Task: estimate the r2SCAN+U result for Cr3V2O10 (Cm).
Answer: theoretical density 4.73 g cm⁻³ and signed distance to the hull of all other phases (positive above) 39 meV atom⁻¹

Q: What does r2SCAN+rVV10 give for Rb5Fe2O3Br5 (R-3m)?
A: The mean atomic volume is 30 Å³ per atom.

Task: estimate the r2SCAN result for CrTiO(PO4) (C2/c).
Answer: maximum local magnetic moment 3.01 μB, spontaneous magnetization 0.39 T and energy by which FM order is favored over the best competing order 3 meV per magnetic atom

Q: What does r2SCAN give for U2PtSi3 (Pmm2)?
A: The theoretical density is 10.65 g cm⁻³, the signed distance to the hull of all other phases (positive above) is 14 meV atom⁻¹, the cohesion energy is 5.81 eV atom⁻¹ and the density of states at the Fermi energy is 0.62 per eV per atom.

Q: What does r2SCAN+U give for Cs2MgVCl6 (P-3m1)?
A: The mean atomic volume is 28 Å³ per atom.

Q: What does r2SCAN give for Co6Pt2H (P-3m1)?
A: The calculated energy gap is 0.0 eV.

Task: estimate the r2SCAN result for CsBiOF2 (C2/m).
Answer: theoretical density 6.30 g cm⁻³ and cohesion energy 3.80 eV atom⁻¹

Q: What does r2SCAN+rVV10 give for Sr2HgWO6 (I4/m)?
A: The theoretical density is 7.83 g cm⁻³, the signed distance to the hull of all other phases (positive above) is 87 meV atom⁻¹ and the cohesion energy is 5.44 eV atom⁻¹.

Task: estimate the HSE06 result for BaThO3 (barium thorium oxide) (Pm-3m).
Answer: calculated smallest valence-to-conduction band separation at the same k-point 4.62 eV

Task: estimate the r2SCAN result for RbTl2AlF6 (Immm).
Answer: calculated energy gap 5.0 eV

Task: estimate the PBE result for CsLuCdTe3 (Cmcm).
Answer: E_form -1.0 eV atom⁻¹

Q: What does r2SCAN+rVV10 give for SbBrCl2 (Pnma)?
A: The mean atomic volume is 30 Å³ per atom.

Q: What does GW (G0W0 from r2SCAN) give for HgF2 (mercury difluoride) (Pnma) (start: r²SCAN)?
A: The calculated energy gap is 3.2 eV.

Task: estimate the r2SCAN+rVV10 result for ZnPtO3 (R-3).
Answer: E_form -1.1 eV atom⁻¹

Task: estimate the the Hubbard-I limit (on PBEsol, with multiplets scaled to measurement) result for NaEu(CO3)2 (R-3).
Answer: ECT (VB → 4f) 2.4 eV and rare-earth valence (Hubbard-I) 3

Task: estimate the r2SCAN+U result for KCrOF4 (I4).
Answer: maximum local magnetic moment 0.81 μB, spontaneous magnetization 0.08 T and energy by which FM order is favored over the best competing order 0.0 meV per magnetic atom

Task: estimate the PBE result for ilmenite cadmium metatitanate (R-3).
Answer: net magnetic moment μ 0.0 μ_B/atom

Task: estimate the GW (G0W0 from r2SCAN) result for RhPSe (Pca2_1).
Answer: calculated energy gap 1.8 eV

Task: estimate the r2SCAN with spin-orbit coupling result for K2Pd3Te4 (Fmmm).
Answer: valence-band-edge spin splitting calculated with r²SCAN 0.000 meV, αR (VBM, r2SCAN) 0.00 eV Å, spin splitting at the bottom of the conduction band with the r2SCAN meta-GGA 0.000 meV, Rashba parameter at the conduction band minimum (r2SCAN) 0.00 eV Å and valley splitting energy at the top of the valence band with the r2SCAN meta-GGA 0.000 meV

Q: What does r2SCAN+U give for NaNiFeF7 (C2/c)?
A: The E_form is -2.4 eV atom⁻¹.

Q: What does HSEsol give for 4H-CdI2 (P63mc)?
A: The mean atomic volume is 36 Å³ per atom.
In experiments on CdI2 (P3m1), the volume is 35.47 Å³/atom (diffraction).

Q: What does PBEsol give for Sr3WN3 (P6_3/m)?
A: The E_form is -0.9 eV atom⁻¹.

Task: estimate the PBE result for OH3Cl (R3m).
Answer: net magnetic moment μ 0.0 μ_B/atom

Task: estimate the r2SCAN result for SrMnO2 (Cmcm).
Answer: maximum local magnetic moment 3.64 μB and spontaneous magnetization 0.42 T

Task: estimate the r2SCAN+U result for ZnZrF6 (zinc fluorozirconate) (R-3).
Answer: E_form -3.5 eV atom⁻¹

Q: What does r2SCAN give for TaCo4P3 (Imm2)?
A: The theoretical density is 8.84 g cm⁻³, the signed distance to the hull of all other phases (positive above) is 183 meV atom⁻¹, the cohesion energy is 5.04 eV atom⁻¹ and the density of states at the Fermi energy is 0.49 per eV per atom.

Q: What does r2SCAN+rVV10 give for Li2NiFe2O5 (I4/mmm)?
A: The theoretical density is 5.01 g cm⁻³, the signed distance to the hull of all other phases (positive above) is 122 meV atom⁻¹, the cohesion energy is 4.90 eV atom⁻¹ and the density of states at the Fermi energy is 0.09 per eV per atom.

Task: estimate the r2SCAN result for Ba2Fe2O5 (Pmma).
Answer: E_form -2.3 eV atom⁻¹

Q: What does r2SCAN give for Ti2Cu5In (P4/mmm)?
A: The bulk modulus B is 145 GPa.

Q: What does r2SCAN give for SrBe2(PO4)2 (P-3)?
A: The E_form is -2.8 eV atom⁻¹.

Task: estimate the an optimally tuned hybrid (PBE-based) result for Ba2BiTaO6 (I4/m).
Answer: optimally tuned αSR 21.9 % and spread of the Wannier function used for tuning 1.37 Å²

Q: What does PBE give for EuCuBeSi2 (I-4m2)?
A: The mean atomic volume is 16 Å³ per atom.